## TaAs2 (tantalum diarsenide) (No. 12)
HSE results
calculated bandgap: 0.00 eV

## Ag5SbSn (No. 123)
GGA-PBEsol results
remark: without LO-TO splitting
highest phonon wavenumber at q = 0 (without LO–TO splitting): 159 cm⁻¹

## Li4Si2SeS5 (P1)
GGA-PBEsol results
B0: 36 GPa

## InRu3Y4 (No. 123)
rMS-RPBEl results
remark: doubtful: it includes the strain energy of another functional's geometry
heat of formation: -0.30 eV per atom

## TaTiSi (I4/mmm)
r²SCAN results
phonon-limited basal-plane resistivity at 300 K: 16.95 micro-ohm cm
300 K lattice-scattering resistivity along c: 36.39 micro-ohm cm
λ: 0.331
electron mean free path at 300 K: 6.908 nm

## NaN3 (sodium azide) (No. 140)
GGA-PBEsol results
electron effective mass: 0.98 mₑ

## Ru2AuGa4 (I4/mmm)
GGA-PBEsol results
electronic density of states near the Fermi level (within about 0.2 eV): 0.514 states/eV per atom
second-order elastic constant C11: 170.4 GPa
second-order elastic constant C12: 173.7 GPa
second-order elastic constant C13: 119.8 GPa
second-order elastic constant C33: 250.4 GPa
second-order elastic constant C44: 71.69 GPa

## Cl2F2PbRb2 (No. 139)
HSE results
V/N: 28.6 Å³/atom

## O8SnV3 (No. 71)
HSEsol results
total magnetic moment per atom: 0.25 μB per atom

## Al2Cu2NiRhTa2 (No. 115)
r²SCAN results
electron-phonon resistivity at 300 K: 49.0 micro-ohm cm

## AgAlZn (No. 187)
GGA-PBEsol results
heat of formation: 0.08 eV per atom

## Hg4Po2SSe (No. 82)
r²SCAN results
V/N: 32.9 Å³/atom

## O7Sb2Sc2Sr (No. 155)
r²SCAN results
remark: without LO-TO splitting
highest phonon wavenumber at q = 0 (without LO–TO splitting): 811 cm⁻¹

## Al3CuNiPt (No. 99)
SCAN results
remark: doubtful: it includes the strain energy of another functional's geometry
heat of formation: -0.78 eV per atom

## MgIn2Te4 (magnesium indium telluride) (No. 111)
RS-DDH+SOC results
calculated Eg^dir: 1.413 eV

## GaRuY (No. 187)
LDA results
heat of formation: -0.46 eV per atom

## Fe5Ni (P4/mmm), -3% uniaxial strain along [001]
HSE results
remark: not the ground state
calculated bandgap: 0.00 eV

## Pd4Se (P-421c), -3% biaxial strain in the (001) plane
r²SCAN+SOC results
V/N: 15.6 Å³/atom

## hexagonal lanthanum(III) oxide (No. 164), +2% uniaxial strain along [1-100]
r²SCAN results
remark: without LO-TO splitting
highest phonon wavenumber at q = 0 (without LO–TO splitting): 443 cm⁻¹
experiment: unstrained La2O3 (P-3m1): highest zone-centre phonon = 408 cm⁻¹ (single crystal, Raman spectroscopy)

## Br6KNaTe (No. 149), +0.5% uniaxial strain along [11-20]
GGA-PBEsol results
remark: without LO-TO splitting
highest phonon wavenumber at q = 0 (without LO–TO splitting): 198 cm⁻¹

## ordered PtSe0.5S0.5 (No. 69)
GGA-PBEsol results
heat of formation: -0.33 eV per atom

## MgCrO4 (Cmcm)
r²SCAN results
remark: without LO-TO splitting
highest phonon wavenumber at q = 0 (without LO–TO splitting): 1016 cm⁻¹

## Ga5In3S3Se5 (No. 156)
HSE06+D3(BJ) results
calculated Eg^dir: 1.630 eV

## Hf4Ga2CN (P-3m1)
PET-MAD-S 1.6 (machine-learned potential) results
G_VRH: 110.6 GPa
Hill Young's modulus EH: 265.5 GPa
second-order elastic constant C11: 289.9 GPa
second-order elastic constant C12: 76.79 GPa
second-order elastic constant C13: 76.66 GPa
second-order elastic constant C33: 289.2 GPa

## CaAuMgSi2 (I-4m2)
GGA-PBEsol results
heat of formation: -0.52 eV per atom

## CaLa2Se4 (No. 227), on the lattice of SrLa2Se4
r²SCAN results
lowest zone-centre optic mode frequency (negative when imaginary): 39.13 cm⁻¹
average high-frequency dielectric constant: 4.867
directionally averaged long-wavelength refractive index: 2.206
Δn (ne − no): 0.000

## ScTiRe4 (F-43m)
LDA (VWN) results
electronic density of states near the Fermi level (within about 0.2 eV): 1.020 states/eV per atom

## monoclinic tungsten diphosphide, +3% biaxial strain in the (100) plane
PET-OMat-S (machine-learned potential) results
V/N: 15.6 Å³/atom
experiment: unstrained WP2 (C2/m): volume = 14.60 Å³/atom (diffraction)

## D019 MoRh3
PET-OMAD-S (machine-learned potential) results
maximum phonon frequency at Γ (simulation cell): 236.3 cm⁻¹

## CuGeSiTi (No. 129)
SevenNet-l3i5 (machine-learned potential) results
second-order elastic constant C44: 70.20 GPa
Poisson's ratio (Voigt–Reuss–Hill average): 0.309
longitudinal wave velocity of the polycrystalline aggregate: 5.829 km/s
polycrystalline transverse sound velocity: 3.064 km/s
Debye temperature derived from elastic moduli: 417.7 K

## InN4Sc2Y (No. 25), +2% biaxial strain in the (010) plane
vdW-DF-cx results
calculated Eg^dir: 0.615 eV

## NNbO2Sr (No. 99)
GGA-PBEsol results
static k value: 35.1